With GGA-PBEsol, we obtain for the (11-20) NiAs-type CrSb surface (space group P6_3/mmc) (8.0 Å film) (remark: doubtful: it includes the strain energy of another functional's geometry) a surface energy γ of 1.2 J/m2.
Calculations on TlGaTe2 (space group I4/mcm) with SevenNet-l3i5 (machine-learned potential) yield a V/N of 32 A^3/atom. As measured, it has a volume of 30.48 Å³/atom (diffraction).
Calculations on the (100) BAlN2 surface (space group Pmn2_1) (4.2 Å film) with PET-MAD-S 1.6 (machine-learned potential) yield a surface energy γ of 1.5 J/m2.
Calculations on substitutional As on the S site (AsS) (site 3 of 5) in ordered Hf0.2Ti0.8SSe (space group P3m1) (6.67% As) with PBE+D3(BJ) yield a density of states N(E) averaged over approximately EF ± 0.4 eV of 0.307 states/eV per atom.
With PET-OMat-S+D3(BJ) (machine-learned potential), we obtain for ordered InSe0.5S0.5 (space group P-3m1) a K0 of 32 GPa.
With GGA-PBEsol, we obtain for substitutional Sn on the In site (SnIn) (next to 4 P) in In2Ga2P3Bi (space group Cm) (25% Sn) a density of states N(E) averaged over approximately EF ± 0.4 eV of 0.209 states/eV per atom.
Calculations on RuNiGeSi (space group P21) with PET-OMat-S (machine-learned potential) yield a V/N of 13 A^3/atom.
With vdW-DF-cx, we obtain for the (0001) surface of Ag (space group R-3m) (4.7 Å film) (remark: doubtful: it includes the strain energy of another functional's geometry) a surface energy γ of 1.1 J/m2. Experimentally, Ag (Fm-3m) has a mean surface energy of 1.14 J/m².